HSE run on (11-20) AlInPAs surface in R3m, no. 160, t_film = 6.1 Å finished: computed Eg = 1.08 eV
vdW-DF-C09 run on ReAg2Cl6 in R-3 finished: magnetization M = 0.33 Bohr magnetons per atom
HSE run on silicon disulfide, (110) film, ≈14 Å thick, S → O substitution at the outermost S sites finished: VBM depth below vacuum = 8.36 eV
LDA run on (0001) hcp magnesium surface in P63/mmc, no. 194, t_film = 15.4 Å finished: work function φ = 3.81 eV; vs measured: work function 3.84 eV (hcp, (0001) face)